DFT results

[PBE] fcc Ir: polarization-averaged intraband plasma energy = 10.37 eV, bulk resistivity × MFP, directional mean = 3.747 10⁻¹⁶ Ω m²; vs experimental value: Ir (Fm-3m): product of resistivity and mean free path = 3.8 10⁻¹⁶ Ω m² (film, 295 K, by Fuchs' model, Fuchs-Sondheimer fit of resistivity against thickness)
[LDA] 3C-Ag: polarization-averaged intraband plasma energy = 9.477 eV, bulk resistivity × MFP, directional mean = 8.146 10⁻¹⁶ Ω m²; vs experimental value: plasma energy = 9.1 eV (Drude model parameter)
[LDA] L10 PdPt (space group P4/mmm), 1:1 superlattice: polarization-averaged intraband plasma energy = 7.896 eV, bare in-plane plasma frequency ωp,ab = 8.023 eV, c-axis Drude plasma frequency = 7.634 eV, bulk resistivity × MFP, directional mean = 4.104 10⁻¹⁶ Ω m², in-plane ρ0 × λ (⊥ c) = 4.029 10⁻¹⁶ Ω m², ρ × λ parallel to the c axis = 4.264 10⁻¹⁶ Ω m²
[LAK] Sn (space group Fm-3m): polarization-averaged intraband plasma energy = 10.52 eV, bulk resistivity × MFP, directional mean = 7.100 10⁻¹⁶ Ω m²